Simulation summary

| formula | symmetry | system | theory | remark | result | experimental value |
|---|---|---|---|---|---|---|
| Ba2AgTl4Al3 | P-4m2 | - | DFT (PBEsol) | - | cell volume per atom 27 A^3/atom | - |
| Ga3TeSe2 | C2/m, no. 12 | - | rev-vdW-DF2 | - | E_form -0.5 eV/atom | - |
| Au3Cu2 | R-3m | - | hybrid DFT (HSE06) | - | DOS within ~0.2 eV of EF 0.237 states/eV per atom | - |
| PuSb | P4/mmm | - | DFT (r2SCAN) | doubtful: it relaxed to a cell whose proportions differ from the given one's by over 8% | cell volume per atom 27 A^3/atom | PuSb (Fm-3m): volume 30.39 Å³/atom (diffraction) |
| AgC4P3 | Ima2 | - | r2SCAN+D3(BJ) | - | unit cell dimension a 8.252 Å; unit cell dimension b 11.44 Å; c-axis lattice parameter 6.763 Å; mass per unit volume 2.588 g/cm^3; average distance from each atom to its closest neighbor 1.590 Å | - |
| Cu4GeSb3 | Pm-3m, no. 221 | - | DFT (r2SCAN) | without LO-TO splitting | ω_max(Γ) 184 cm⁻¹ | - |
| Si2CO6 | C2, no. 5 | - | DFT (PBEsol) | - | minimum distance from C to its nearest neighbors 1.388 Å; maximum first-shell bond length around carbon 1.390 Å | - |
| Ba3CdO4 | Cmmm | on the lattice of Ba3SrO4 | DFT (PBEsol) | - | theoretical minimum direct band gap 1.517 eV | - |
| Ba2NiO3F | P4/nmm | - | DFT (PBEsol) | - | polycrystalline transverse sound velocity 2.598 km/s; θD^el 351.9 K | - |
| lanthanum disilicate | C2/m, no. 12 | - | MACE-MPA-0 (machine-learned potential) | - | bulk modulus B 112 GPa | - |
| SrCu4Sn2 | I4/mcm, no. 140 | - | PBEsol+D3 | doubtful: it includes the strain energy of another functional's geometry | E_form -0.2 eV/atom | - |
| C8H9N3O2S2 | P-1 | - | r2SCAN+D3(BJ) | - | cell volume per atom 10 A^3/atom | volume 10.53 Å³/atom (293 K, diffraction) |
| Pb3GeSe4 | I4/mmm, no. 139 | - | DFT (r2SCAN) | - | E_form -0.5 eV/atom | - |
| C7H8N4Te | P21 | -3% biaxial strain in the (010) plane | HISS | doubtful | reciprocal of the direction-averaged inverse hole effective mass 6.674 m_e | - |
| SrPdCu4 | P-6m2, no. 187 | - | DFT (r2SCAN) | - | unit cell dimension a 5.234 Å; c-axis lattice parameter 4.112 Å; mass per unit volume 7.627 g/cm^3; average distance from each atom to its closest neighbor 2.618 Å | - |
| IrSn | P21/c, no. 14 | - | DFT (r2SCAN) | - | cell volume per atom 18 A^3/atom | IrSn (P63/mmc): volume 19.05 Å³/atom (diffraction) |
| AlNiO3 | R3c, no. 161 | - | DFT (r2SCAN) | - | bulk modulus B 244 GPa | - |
| Mo2VSe2Te4 | P3m1, no. 156 | biaxially strained by +1% in the (0001) plane | revTPSS | - | maximum local spin moment 1.129 μ_B | - |
| Sc5BiTe4 | Immm, no. 71 | - | PET-MAD-S 1.6 (machine-learned potential) | - | bulk modulus B 64 GPa | - |
| RuIr2Ge | Fm-3m, no. 225 | - | DFT (LDA) | - | magnetic moment per atom 0.3 μ_B/atom | - |
| Pb3Si3N8 | P-6 | - | PBEsol0 | - | theoretical minimum direct band gap 1.966 eV | - |
| ordered Cs0.5K0.5O | C2/c, no. 15 | - | SevenNet-l3i5 (machine-learned potential) | without LO-TO splitting | ω_max(Γ) 713 cm⁻¹ | - |
| Mg2PdCu3 | R-3m | - | EAM (force field) | - | bulk modulus B 106 GPa | - |
| Co3Ni2 | P4/mmm | +2.25% biaxial strain in the (110) plane, other dimensions held | DFT (r2SCAN) | - | magnetic moment per atom 1.4 μ_B/atom | unstrained Co0.6Ni0.4 (alloy, Fm-3m): saturation moment per atom 1.33 μB |
| tantalum diphosphide | P6/mmm, no. 191 | - | DFT (PBEsol) | - | E_form 0.1 eV/atom | - |
| YMn3Al9 | C2/m, no. 12 | - | SevenNet-0 (machine-learned potential) | - | cell volume per atom 15 A^3/atom | - |
| Mo3Au5 | Pmm2, no. 25 | - | PET-OMat-S (machine-learned potential) | - | bulk modulus B 151 GPa | - |
| Zr2TaMn3 | P4/mmm, no. 123 | uniaxial [001] strain of +0.8% | DFT (PBEsol) | doubtful | magnetic moment per atom 0.0 μ_B/atom | - |
| PbHg3STe3 | Pmm2 | - | DFT (r2SCAN) | - | E_form -0.2 eV/atom | - |
| NbW3Mo | Fmm2 | at 2 GPa | DFT (r2SCAN) | - | unit cell dimension a 3.177 Å; unit cell dimension b 4.498 Å; c-axis lattice parameter 22.58 Å; mass per unit volume 15.24 g/cm^3; average distance from each atom to its closest neighbor 2.730 Å; minimum distance from Mo to its nearest neighbors 2.720 Å | - |
| PbHfN2 | P4/nmm, no. 129 | constrained to the BaHfN2 lattice | HLE17 | - | electron effective mass 0.30 m_e | - |
| Ti3MoCo4 | R-3m, no. 166 | - | PET-OMat-S (machine-learned potential) | - | E_form -0.2 eV/atom | - |